DFT results

Q: What does r2SCAN give for C3 Cd1 Mg2 N6 (C2/m, #12) (remark: doubtful)?
A: The electron effective mass m* is 1.06 m0.

Q: What does r²SCAN0 give for Al4 As4 Cd1 S1 (R3m, #160) (+1.5% biaxial strain in the (0001) plane)?
A: The calculated band gap Eg is 3.25 eV.

Q: What does WC give for Li1 O6 Sc2 Ta1 (R3, #146) (+1.5% biaxial strain in the (0001) plane)?
A: The mean atomic volume is 11.6 A^3/atom.

Task: estimate the MACE-MPA-0 (machine-learned potential) result for LaRhAsO (P4/nmm).
Answer: mean atomic volume 18.0 A^3/atom

Q: What does HSE06 give for Mg3AgAl3Ge2 (P-62m)?
A: The near-Fermi-level density of states (DOS, window half-width ≈ 0.2 eV) is 0.265 states/eV per atom.

Q: What does PBEsol give for F6 Hf1 Nb1 (Fm-3m, #225)?
A: The mean atomic volume is 17.6 A^3/atom.

Task: estimate the HSE06 result for Au1 Bi1 O2 (C2/m, #12).
Answer: E_form -0.65 eV/atom

Task: estimate the r2SCAN result for Hf3 Nb5 Ru4 (I4/mmm, #139).
Answer: E_form -0.30 eV/atom

Q: What does mTASK give for Mg1 Se2 Zn1 (I-42d, #122)?
A: The calculated minimum direct band gap is 4.243 eV.

Task: estimate the PET-OMAD-S (machine-learned potential) result for Nb1 W3 (P4/mmm, #123).
Answer: elastic Debye temperature θD 320.9 K

Task: estimate the HSE06+BSE result for B1 Ga1 N2 (P-4m2, #115).
Answer: real part of the complex refractive index at 589 nm with excitonic effects 2.290

Measurements on CdSiO3 (P21/c) find a volume of 12.62 Å³/atom (293 K, diffraction).
Q: What does LDA give for cadmium metasilicate (R-3, #148)?
A: The mean atomic volume is 10.1 A^3/atom.

Task: estimate the SOGGA11 result for Fe2P-type Pd2Ge (+2% biaxial strain in the (0001) plane).
Answer: near-Fermi-level density of states (DOS, window half-width ≈ 0.2 eV) 0.258 states/eV per atom, E(ε) − E(0) 4.464 meV/atom and average in-plane stress (σxx + σyy)/2 (tensile > 0) 2.284 GPa

Task: estimate the r2SCAN result for Al1 In1 P1 Sb1 (Pmm2, #25) (-3% biaxial strain in the (001) plane).
Answer: mean atomic volume 26.4 A^3/atom

Q: What does r²SCAN+rVV10 give for Co1 K1 Te2 (R3m, #160)?
A: The mean atomic volume is 26.0 A^3/atom.

Q: What does r2SCAN give for Al1 Eu1 Mg1 Zn1 (F-43m, #216) (at 1.5 GPa)?
A: The mean atomic volume is 21.0 A^3/atom.